Simulation summary

Formula, Space group, observed, Functional, Bulk modulus [GPa]
CsCl-type PdBe, -, -, PET-OMAD-S (machine-learned potential), 174
Ti₃BPb, No. 221, -, DFT-PBEsol, 133
scheelite calcium tungstate, -, "bulk modulus 77 GPa (scheelite, powder, high-pressure X-ray diffraction)", DFT-PBEsol, 82
Nb₃In, No. 225, -, DFT-PBEsol, 168
Li₂PdGa, No. 216, -, DFT-PBEsol, 77
Cu2InGaTe4, I-4, -, DFT-PBEsol, 53
CaAg₃, No. 221, -, DFT-PBEsol, 68
PtCuAl₂, No. 187, -, DFT-PBEsol, 147